* ordered K₀.₅Na₀.₅ [Pm3̄m]: PET-OMAD-S (machine-learned potential) highest zone-center phonon frequency of the computed cell 99.35 cm-1, ΔH_mix from the Im3̄m end members Na and K 21.21 meV atom⁻¹
* B2 CoAl: PBEsol highest zone-center phonon frequency of the computed cell 399.9 cm-1, Poisson's ratio ν_H in the Hill approximation 0.237, polycrystalline longitudinal elastic wave velocity v_l 7.526 km s⁻¹, polycrystalline transverse sound velocity 4.418 km s⁻¹, θ_D from elastic constants 650.9 K; vs experimental value: Debye temperature 630 K (calorimetric, adiabatic low-temperature calorimetry)
* CuAu-ordered In₀.₅Ga₀.₅Sb: PBEsol highest zone-center phonon frequency of the computed cell 200.1 cm-1, formation energy referenced to the F4̄3m phases of GaSb and InSb 15.05 meV atom⁻¹
* Mg₆Bi₃As [Cm]: PBEsol highest zone-center phonon frequency of the computed cell 282.0 cm-1
* zinc blende BAs: PBEsol highest zone-center phonon frequency of the computed cell 728.5 cm-1
* ordered K₀.₅Na₁.₅O [Pn3̄m]: PBE highest zone-center phonon frequency of the computed cell 397.4 cm-1, formation energy referenced to the Fm3̄m phases of Na₂O and K₂O 74.34 meV atom⁻¹
* rock salt ZnO: PBEsol highest zone-center phonon frequency of the computed cell 456.2 cm-1
* ordered PbTe₀.₅S₀.₅ [P4/mmm]: PBEsol (remark: doubtful) highest zone-center phonon frequency of the computed cell 113.7 cm-1
* ordered Al₀.₇₅In₀.₂₅P [P4̄3m]: PBEsol highest zone-center phonon frequency of the computed cell 423.2 cm-1, formation energy referenced to the F4̄3m phases of InP and AlP 8.662 meV atom⁻¹
* ordered LaSb₀.₅P₀.₅ [P4/mmm]: PET-OMAD-S (machine-learned potential) highest zone-center phonon frequency of the computed cell 146.1 cm-1, formation energy referenced to the Fm3̄m phases of LaP and LaSb 84.27 meV atom⁻¹
* rock salt NaBr: PBE highest zone-center phonon frequency of the computed cell 136.6 cm-1, Poisson's ratio ν_H in the Hill approximation 0.258, polycrystalline longitudinal elastic wave velocity v_l 3.332 km s⁻¹, polycrystalline transverse sound velocity 1.904 km s⁻¹, θ_D from elastic constants 208.6 K; vs experimental value: Poisson's ratio 0.26 (cubic, 293 K, polycrystal average from single-crystal data), longitudinal speed of sound 3.33 km/s (rock salt, 300 K, Hill average of single-crystal elastic constants, ultrasonic pulse), transverse speed of sound 1.885 km/s (298 K), Debye temperature 225 K (rocksalt, calorimetric, low-temperature limit)
* ordered LaSb₀.₂₅P₀.₇₅ [Pm3̄m]: PBE highest zone-center phonon frequency of the computed cell 194.5 cm-1, formation energy referenced to the Fm3̄m phases of LaP and LaSb 72.52 meV atom⁻¹
* rock salt HfN [Fm3̄m]: PBEsol highest zone-center phonon frequency of the computed cell 512.1 cm-1, Poisson's ratio ν_H in the Hill approximation 0.258, polycrystalline longitudinal elastic wave velocity v_l 6.062 km s⁻¹, polycrystalline transverse sound velocity 3.463 km s⁻¹, θ_D from elastic constants 509.5 K; vs experimental value: Poisson's ratio 0.25 (cubic), Debye temperature 421 K (B1, calorimetric, computed per mole of metal atoms only, low-temperature specific heat)
* ordered BeTe₀.₂₅Se₀.₇₅ [P4̄3m]: PBEsol highest zone-center phonon frequency of the computed cell 615.9 cm-1, formation energy referenced to the F4̄3m phases of BeTe and BeSe 29.53 meV atom⁻¹
* GaBP₂ [P4̄m2]: PBEsol highest zone-center phonon frequency of the computed cell 675.3 cm-1
* Ag₃Pb [Pm3̄m]: LAK highest zone-center phonon frequency of the computed cell 105.0 cm-1
* ZrNiSn half-Heusler: PBEsol highest zone-center phonon frequency of the computed cell 233.1 cm-1, Poisson's ratio ν_H in the Hill approximation 0.253, polycrystalline longitudinal elastic wave velocity v_l 5.498 km s⁻¹, polycrystalline transverse sound velocity 3.162 km s⁻¹, θ_D from elastic constants 394.3 K; vs experimental value: Poisson's ratio 0.249 (half-Heusler, polycrystal, RUS), Debye temperature 398 K (from elastic constants, speeds of sound)
* 3C-Ag: PBEsol highest zone-center phonon frequency of the computed cell 175.7 cm-1, Poisson's ratio ν_H in the Hill approximation 0.358, polycrystalline longitudinal elastic wave velocity v_l 3.964 km s⁻¹, polycrystalline transverse sound velocity 1.864 km s⁻¹, θ_D from elastic constants 244.8 K; vs experimental value: Poisson's ratio 0.37 (fcc, annealed), longitudinal speed of sound 3600 m/s (typical value), transverse speed of sound 1.66 km/s (polycrystal), Debye temperature 220 K (approximate, rounded value)
* SnWO₄ [I4₁md]: PBEsol highest zone-center phonon frequency of the computed cell 709.1 cm-1
* Pt [Fm-3m]: PBEsol highest zone-center phonon frequency of the computed cell 193.4 cm-1
* NaCl-type CaTe: PBEsol highest zone-center phonon frequency of the computed cell 172.3 cm-1, Poisson's ratio ν_H in the Hill approximation 0.241, polycrystalline longitudinal elastic wave velocity v_l 4.087 km s⁻¹, polycrystalline transverse sound velocity 2.386 km s⁻¹, θ_D from elastic constants 250.1 K
* ordered K₁.₇₅Na₀.₂₅O [P4̄3m]: PET-OMAD-S (machine-learned potential) highest zone-center phonon frequency of the computed cell 299.0 cm-1
* HfBe₇ [P6̄m2]: PET-OMAD-S (machine-learned potential) highest zone-center phonon frequency of the computed cell 619.3 cm-1
* ordered HgTe₀.₇₅S₀.₂₅ [P4̄3m]: PET-OMAD-S (machine-learned potential) highest zone-center phonon frequency of the computed cell 218.8 cm-1, formation energy referenced to the F4̄3m phases of HgTe and HgS 16.46 meV atom⁻¹
* B₂AsN [P4̄m2]: PBEsol highest zone-center phonon frequency of the computed cell 940.3 cm-1, formation energy referenced to the F4̄3m phases of BN and BAs 714.3 meV atom⁻¹
* Li2Zn2PN [P-4m2]: PBEsol highest zone-center phonon frequency of the computed cell 493.5 cm-1
* Nb₃Au₅ [Im3̄m]: PET-OMAD-S (machine-learned potential) highest zone-center phonon frequency of the computed cell 179.7 cm-1
* ordered Mg₀.₅Zn₀.₅S [P4̄m2]: PBEsol highest zone-center phonon frequency of the computed cell 355.8 cm-1, formation energy referenced to the F4̄3m phases of ZnS and MgS 14.82 meV atom⁻¹
* Sr2ClF3 [Pn-3m]: PBEsol highest zone-center phonon frequency of the computed cell 306.5 cm-1
* ordered Sr₁.₅Ca₀.₅ZnN₂ [Amm2]: PET-OMAD-S (machine-learned potential) highest zone-center phonon frequency of the computed cell 678.9 cm-1, formation energy referenced to the I4/mmm phases of Ca₂ZnN₂ and Sr₂ZnN₂ 18.69 meV atom⁻¹
* B1 BaSe: PBE highest zone-center phonon frequency of the computed cell 110.8 cm-1, Poisson's ratio ν_H in the Hill approximation 0.254, polycrystalline longitudinal elastic wave velocity v_l 3.630 km s⁻¹, polycrystalline transverse sound velocity 2.086 km s⁻¹, θ_D from elastic constants 207.2 K
* Al3Pb [Pm-3m]: PBE highest zone-center phonon frequency of the computed cell 191.7 cm-1